DFT results

Q: What does HSE give for LaY2Tl3Se6 (C2/m)?
A: The calculated band gap Eg is 2.00 eV.

Q: What does r2SCAN+rVV10 give for Li2Al (Cmmm)?
A: The calculated band gap Eg is 0.00 eV.

Task: estimate the HSE result for Cd3Mg3S4Te2 (#156) (on the lattice of Mg3Zn3S4Te2).
Answer: calculated band gap Eg 1.43 eV

Task: estimate the HSE result for InRb2CsBr4 (#10).
Answer: calculated band gap Eg 4.04 eV

Q: What does GW (G₀W₀@r2SCAN) give for Zn3MgS2Te2 (#5)?
A: The calculated band gap Eg is 2.97 eV.

Q: What does DD-RSH-CAM give for ScS2 (C2/m) (on the lattice of LuS2)?
A: The calculated band gap Eg is 2.82 eV.

Q: What does r2SCAN0 give for In3As2Sb (P31m)?
A: The calculated band gap Eg is 0.88 eV.

Q: What does GW (G₀W₀@PBEsol) give for SnK2Cl2I4 (#12)?
A: The calculated band gap Eg is 2.27 eV.

Task: estimate the HSE result for PdNiCuSi (I-4m2) (on the lattice of PdNiCuGa).
Answer: calculated band gap Eg 0.00 eV

Q: What does vdW-DF-cx give for Al3CuNb2 (#166)?
A: The calculated band gap Eg is 0.00 eV.

Task: estimate the DFT-LDA result for Pt2Ti2GeSi (#160) (-1% biaxial strain in the (0001) plane).
Answer: calculated band gap Eg 0.80 eV

Q: What does r²SCAN give for ZrLiCsF6 (#149)?
A: The calculated band gap Eg is 7.67 eV.

Q: What does MS-PBEl give for PtPdRh8 (#83)?
A: The calculated band gap Eg is 0.00 eV.

Q: What does TPSS give for TiTaCN (#187) (on the lattice of TaWCN)?
A: The calculated band gap Eg is 0.00 eV.

Task: estimate the TPSSh result for rock-salt CaO (Fm-3m) (-1.6% uniaxial strain along [110]).
Answer: calculated band gap Eg 4.64 eV
As measured, unstrained CaO (Fm-3m) has a band gap of 7.0 eV.

Task: estimate the HSE result for ZnMg2N2 (#12).
Answer: calculated band gap Eg 1.71 eV